First-principles data

W₂Zr₂C₃ [No. 44] by DFT-PBEsol -> incompressibility 260 GPa
SnSiSe₃ [No. 148] by MACE-MPA-0 (machine-learned potential) -> incompressibility 52 GPa
TaTiHf₂N [No. 123] by SevenNet-0 (machine-learned potential) -> incompressibility 146 GPa
Mo₂GaInO₈ [No. 164] by DFT-PBEsol -> incompressibility 43 GPa
MgSrBaAs₂ [No. 36] by DFT-PBEsol -> incompressibility 40 GPa
ordered Hg₀.₂Mg₀.₈S [No. 119] by PET-MAD-S 1.6+D3(BJ) (machine-learned potential) -> incompressibility 59 GPa
Al₂V₃Nb₃ [No. 107] by DFT-PBEsol -> incompressibility 163 GPa
TaRhNi2 [P4/mmm] by DFT-PBEsol -> incompressibility 259 GPa
SrSe [No. 194] by PET-OMAD-S (machine-learned potential) -> incompressibility 44 GPa; vs measured: SrSe (Fm-3m): bulk modulus 45.2 GPa (powder)
chalcopyrite SnMgAs₂ by DFT-r2SCAN -> incompressibility 54 GPa
InIr₇ [No. 225] by DFT-HSE06 -> incompressibility 341 GPa
CdMn₂Ge [No. 107] by DFT-PBEsol -> incompressibility 140 GPa